monoclinic lanthanum(III) phosphate, temperature: 300 by Boltzmann equation in r2SCAN => mean lattice thermal conductivity in r2SCAN at 300 K 3.31 W/(m K), lattice thermal conductivity in its worst direction at 300 K by the Boltzmann equation in r2SCAN 2.72 W/(m K), ratio of the best direction's lattice thermal conductivity to the worst's at 300 K by the Boltzmann equation in r2SCAN 1.51, mean width of the phonons, as a share of their frequency, in r2SCAN at 300 K 1.8 %, share of the lattice thermal conductivity that is tunnelling between modes at 300 K by the Boltzmann equation in r2SCAN 10 % [measured: thermal conductivity 3.61 W/(m K) (polycrystal, 298 K, from thermal diffusivity)]
iridarsenite (iridium diarsenide) [P21/c], temperature: 300 by Boltzmann equation in r2SCAN => mean lattice thermal conductivity in r2SCAN at 300 K 29.2 W/(m K)
CuAlSi2As4 [I-4], temperature: 300 by Boltzmann equation in r2SCAN => mean lattice thermal conductivity in r2SCAN at 300 K 31.1 W/(m K)
monoclinic TbHo2BiO3 [C2/m], temperature: 300 by Boltzmann equation in r2SCAN => mean lattice thermal conductivity in r2SCAN at 300 K 2.04 W/(m K), lattice thermal conductivity in its worst direction at 300 K by the Boltzmann equation in r2SCAN 1.50 W/(m K), ratio of the best direction's lattice thermal conductivity to the worst's at 300 K by the Boltzmann equation in r2SCAN 1.83, mean width of the phonons, as a share of their frequency, in r2SCAN at 300 K 3.9 %, share of the lattice thermal conductivity that is tunnelling between modes at 300 K by the Boltzmann equation in r2SCAN 11 %
orthorhombic Nd3NbO7 [Cmc21], temperature: 300 by Boltzmann equation in r2SCAN => mean lattice thermal conductivity in r2SCAN at 300 K 2.32 W/(m K), lattice thermal conductivity in its worst direction at 300 K by the Boltzmann equation in r2SCAN 1.95 W/(m K), ratio of the best direction's lattice thermal conductivity to the worst's at 300 K by the Boltzmann equation in r2SCAN 1.54, mean width of the phonons, as a share of their frequency, in r2SCAN at 300 K 3.9 %, share of the lattice thermal conductivity that is tunnelling between modes at 300 K by the Boltzmann equation in r2SCAN 25 %
tetragonal aluminum orthoniobate (AlNbO4) [I41md], temperature: 300 by Boltzmann equation in r2SCAN => mean lattice thermal conductivity in r2SCAN at 300 K 6.3 W/(m K) [measured: AlNbO4 (C2/m): thermal conductivity 2 W/(m K) (polycrystal, 90.6% dense, 298 K, laser flash with DSC heat capacity)]
cubic platinic oxide (PtO2) [Fd-3m], temperature: 300 by Boltzmann equation in r2SCAN => mean lattice thermal conductivity in r2SCAN at 300 K 95.4 W/(m K)
cubic platinum(IV) selenide (PtSe2) [Fd-3m], temperature: 300 by Boltzmann equation in r2SCAN => mean lattice thermal conductivity in r2SCAN at 300 K 24.9 W/(m K) [measured: PtSe2 (P-3m1): thermal conductivity 38.9 W/(m K) (in the basal plane, 42 nm thick flake, from Eg mode, optothermal Raman)]
zircon-type yttrium vanadate, temperature: 300 by Boltzmann equation in r2SCAN => mean lattice thermal conductivity in r2SCAN at 300 K 9.2 W/(m K), lattice thermal conductivity in its worst direction at 300 K by the Boltzmann equation in r2SCAN 8.08 W/(m K), ratio of the best direction's lattice thermal conductivity to the worst's at 300 K by the Boltzmann equation in r2SCAN 1.42, mean width of the phonons, as a share of their frequency, at 300 K by the Boltzmann equation in r2SCAN 1.9 %, share of the lattice thermal conductivity that is tunnelling between modes at 300 K by the Boltzmann equation in r2SCAN 5 % [measured: thermal conductivity 7 W/(m K) (single crystal, along a, undoped, approximate literature average)]
cubic PrPtSb [F-43m], temperature: 300 by Boltzmann equation in r2SCAN => mean lattice thermal conductivity in r2SCAN at 300 K 2.07 W/(m K), lattice thermal conductivity in its worst direction at 300 K by the Boltzmann equation in r2SCAN 2.07 W/(m K), ratio of the best direction's lattice thermal conductivity to the worst's at 300 K by the Boltzmann equation in r2SCAN 1.00, mean width of the phonons, as a share of their frequency, at 300 K by the Boltzmann equation in r2SCAN 3.7 %, share of the lattice thermal conductivity that is tunnelling between modes at 300 K by the Boltzmann equation in r2SCAN 3 %
fluorite-type radium difluoride by Boltzmann equation in r2SCAN => mean lattice thermal conductivity in r2SCAN at 300 K 8.63 W/(m K)
β-tantalum oxide nitride, temperature: 300 by Boltzmann equation in r2SCAN => mean lattice thermal conductivity in r2SCAN at 300 K 24.1 W/(m K), lattice thermal conductivity in its worst direction at 300 K by the Boltzmann equation in r2SCAN 22.81 W/(m K), ratio of the best direction's lattice thermal conductivity to the worst's at 300 K by the Boltzmann equation in r2SCAN 1.09, mean width of the phonons, as a share of their frequency, at 300 K by the Boltzmann equation in r2SCAN 0.9 %, share of the lattice thermal conductivity that is tunnelling between modes at 300 K by the Boltzmann equation in r2SCAN 1 %
TiSnO4 [P2/c] by Boltzmann equation in r2SCAN => mean lattice thermal conductivity in r2SCAN at 300 K 11.7 W/(m K)
BaHf(BO3)2 [R-3], temperature: 300 by Boltzmann equation in r2SCAN => mean lattice thermal conductivity in r2SCAN at 300 K 2.07 W/(m K)
trigonal Li3LuAs2 [P-3m1], temperature: 300 by Boltzmann equation in r2SCAN => mean lattice thermal conductivity in r2SCAN at 300 K 3.87 W/(m K)
scheelite lithium yttrium fluoride by Boltzmann equation in r2SCAN => mean lattice thermal conductivity in r2SCAN at 300 K 5.69 W/(m K) [measured: thermal conductivity 6 W/(m K) (single crystal)]
RbNb(PO4)2 [C2/c], temperature: 300 by Boltzmann equation in r2SCAN => mean lattice thermal conductivity in r2SCAN at 300 K 1 W/(m K), lattice thermal conductivity in its worst direction at 300 K by the Boltzmann equation in r2SCAN 0.45 W/(m K), ratio of the best direction's lattice thermal conductivity to the worst's at 300 K by the Boltzmann equation in r2SCAN 3.09, mean width of the phonons, as a share of their frequency, at 300 K by the Boltzmann equation in r2SCAN 6.8 %, share of the lattice thermal conductivity that is tunnelling between modes at 300 K by the Boltzmann equation in r2SCAN 38 %
tetragonal Zn3WN4 [I-42m], temperature: 300 by Boltzmann equation in r2SCAN => mean lattice thermal conductivity in r2SCAN at 300 K 42.2 W/(m K), lattice thermal conductivity in its worst direction at 300 K by the Boltzmann equation in r2SCAN 41.66 W/(m K), ratio of the best direction's lattice thermal conductivity to the worst's at 300 K by the Boltzmann equation in r2SCAN 1.04, mean width of the phonons, as a share of their frequency, at 300 K by the Boltzmann equation in r2SCAN 0.6 %, share of the lattice thermal conductivity that is tunnelling between modes at 300 K by the Boltzmann equation in r2SCAN 0.0 %
scheelite samarium orthovanadate, temperature: 300 by Boltzmann equation in r2SCAN => mean lattice thermal conductivity in r2SCAN at 300 K 6.8 W/(m K), lattice thermal conductivity in its worst direction at 300 K by the Boltzmann equation in r2SCAN 5.86 W/(m K), ratio of the best direction's lattice thermal conductivity to the worst's at 300 K by the Boltzmann equation in r2SCAN 1.24, mean width of the phonons, as a share of their frequency, at 300 K by the Boltzmann equation in r2SCAN 1.6 %, share of the lattice thermal conductivity that is tunnelling between modes at 300 K by the Boltzmann equation in r2SCAN 5 %
orthorhombic ytterbium thioaluminate (YbAl2S4) [Cccm], temperature: 300 by Boltzmann equation in r2SCAN => mean lattice thermal conductivity in r2SCAN at 300 K 2.9 W/(m K)
tetragonal NaAgF4 [I4/mcm], temperature: 300 by Boltzmann equation in r2SCAN => mean lattice thermal conductivity in r2SCAN at 300 K 1.74 W/(m K)
orthorhombic Cs2LiPS4 [Imm2], temperature: 300 by Boltzmann equation in r2SCAN => mean lattice thermal conductivity in r2SCAN at 300 K 0.64 W/(m K), lattice thermal conductivity in its worst direction at 300 K by the Boltzmann equation in r2SCAN 0.42 W/(m K), ratio of the best direction's lattice thermal conductivity to the worst's at 300 K by the Boltzmann equation in r2SCAN 2.03, mean width of the phonons, as a share of their frequency, at 300 K by the Boltzmann equation in r2SCAN 6.7 %, share of the lattice thermal conductivity that is tunnelling between modes at 300 K by the Boltzmann equation in r2SCAN 16 %
rhombohedral TlBO3 [R-3c], temperature: 300 by Boltzmann equation in r2SCAN => mean lattice thermal conductivity in r2SCAN at 300 K 6.49 W/(m K)
La2O2Te [I4/mmm], temperature: 300 by Boltzmann equation in r2SCAN => mean lattice thermal conductivity in r2SCAN at 300 K 7.7 W/(m K)